formula, symmetry, case, experiment, functional, remark, result
ordered AgBr0.75Cl0.25, "Pm-3m, cubic", "neutral point defect V(Br), 32-atom cell", -, PBE+D3(BJ), -, theoretical widest gap in the density of states around E_F 1.422 eV; theoretical electronic gap between occupied and empty levels 0.000 eV
thallium bismuth selenide (TlBiSe2), "R-3m, rhombohedral", "point defect Co(Tl), under +2% of biaxial strain in the (0001) plane (on the ordered crystal's own axes), 1 in 7", -, HSE06, "doubtful: the step to a band edge, which was taken from another method's bands, may not hold here", theoretical widest gap in the density of states around E_F 0.313 eV; theoretical electronic gap between occupied and empty levels 0.313 eV
Al2PAs, R3m, -, -, LDA, -, theoretical widest gap in the density of states around E_F 1.249 eV; theoretical electronic gap between occupied and empty levels 1.249 eV
gallium(III) phosphide (GaP), "R-3m, rhombohedral", "neutral point defect Ga(P), under +0.75% of biaxial strain in the (0001) plane, 28-atom cell", undoped GaP (F-43m): band gap = 2.26 eV (300 K), PBE, -, theoretical widest gap in the density of states around E_F 0.381 eV; theoretical electronic gap between occupied and empty levels 0.000 eV
magnesium zinc oxide (Mg2ZnO3), "Immm, orthorhombic", -, -, HSE03, -, theoretical widest gap in the density of states around E_F 4.228 eV; theoretical electronic gap between occupied and empty levels 4.228 eV
ordered Sn0.5Ge0.25Si0.25O2, "Cmm2, orthorhombic", "neutral point defect V(Sn) (site 2 of 2), 24-atom cell", -, PBEsol, -, theoretical widest gap in the density of states around E_F 1.354 eV; theoretical electronic gap between occupied and empty levels 0.000 eV
Y2Bi2Se3Te3, P1, "I substituting for Se (site 1 of 3), 1 in 9", -, LDA, -, theoretical widest gap in the density of states around E_F 0.694 eV; theoretical electronic gap between occupied and empty levels 0.000 eV
matlockite-type SrFCl, "P4/nmm, tetragonal", "point defect Pb(Sr), 1 in 8", -, r2SCAN+D3(BJ), -, theoretical widest gap in the density of states around E_F 6.039 eV; theoretical electronic gap between occupied and empty levels 6.039 eV
ordered Cd0.5Zn0.5S, "P3m1, trigonal", "neutral point defect Zn(Cd) (site 3 of 3), 36-atom cell", -, PBEsol, -, theoretical widest gap in the density of states around E_F 1.273 eV; theoretical electronic gap between occupied and empty levels 1.273 eV
H2Mg2SiO5, "Cm, monoclinic", "neutral point defect V(H) (site 1 of 2), 40-atom cell", -, HSE06, doubtful: a label or description may not fit the structure that was computed, theoretical widest gap in the density of states around E_F 4.006 eV; theoretical electronic gap between occupied and empty levels 1.588 eV; maximum site-projected spin moment 0.771 μ_B
rubidium lithium bismuth oxide (RbLi6BiO6), "R-3m, rhombohedral", "neutral point defect V(Li), 28-atom cell", -, PBE, -, theoretical widest gap in the density of states around E_F 2.875 eV; theoretical electronic gap between occupied and empty levels 0.000 eV
indium gallium magnesium oxide (InGaMgO4), "R3m, rhombohedral", -, -, PBEsol, -, theoretical widest gap in the density of states around E_F 2.061 eV; theoretical electronic gap between occupied and empty levels 2.061 eV
aluminum nitride (AlN), -, "point defect Cd(Al), 1 in 18", "undoped AlN (2H, P63mc): band gap = 6.2 eV (direct)", LDA, -, theoretical widest gap in the density of states around E_F 3.676 eV; theoretical electronic gap between occupied and empty levels 0.000 eV
ordered Ge0.5Sn0.5O2, "Pmn2_1, orthorhombic", -, -, HSE06@PBE, -, theoretical widest gap in the density of states around E_F 2.832 eV; theoretical electronic gap between occupied and empty levels 2.832 eV
Mg3ZnO4, P4/mmm, "N substituting for O (site 3 of 3), under +1.6% of biaxial strain in the (001) plane, 1 in 16", -, HSE03, -, theoretical widest gap in the density of states around E_F 2.113 eV; theoretical electronic gap between occupied and empty levels 0.898 eV; net spin magnetisation per cell 0.998 μ_B; maximum site-projected spin moment 0.379 μ_B
ordered PbHf0.2Ti0.8O3, "Cm, monoclinic", "neutral point defect V(Ti) (site 2 of 4), 25-atom cell", -, PBEsol, -, theoretical widest gap in the density of states around E_F 1.090 eV; theoretical electronic gap between occupied and empty levels 1.090 eV